Crystal  Space group  Functional  Volume [Å³ per atom]  experiment
BaSrCa2  P4mm  r²SCAN  52  -
FeMoO4(OH)  C2/c  r²SCAN+U  13  -
Mn2CoRhP2  P21/m  GGA-PBE  12  -
TlCu2VS4  Ama2  r²SCAN+rVV10  21  -
Ti3Pt4Sb4  R3m  r²SCAN  21  -
Eu(OH)Br  R3m  r²SCAN+rVV10  19  -
Mo4NiP  P4/mcc  r²SCAN  14  -
KCu4AsTe  R3m  r²SCAN  19  -
YbPdGa2  Cmcm  r²SCAN  18  -
GdZrN2  R-3m  r²SCAN  13  -
Tl2NbVBr6  P21/m  r²SCAN+U+rVV10  29  -
Cu2SnS3  Cc  r²SCAN  20  volume 20.11 Å³/atom (diffraction)
Ca3MnNi8  R3m  r²SCAN  15  -
CaFe2AsP  P4/mmm  r²SCAN  17  -
Ni6PtSb  P-6m2  r²SCAN  12  -
TlAu3Se2  P-3m1  r²SCAN+rVV10  26  -
MgMnCl6  R-3  GGA-PBE  22  -
La2NiCrO6  P-1  r²SCAN+U  12  -
Co2GaAl4  Amm2  r²SCAN  14  -
Ag2MgGeS4  I-42m  r²SCAN  22  -
MnF3  C2/c  r²SCAN+U+rVV10  12  volume 12.55 Å³/atom (diffraction)
LaCr3O6  C2/m  r²SCAN+U  13  -
Ni6Ga2Al5  P4/mmm  r²SCAN  12  -
Rb2Ac3AsS4  P6_3/mmc  r²SCAN+rVV10  33  -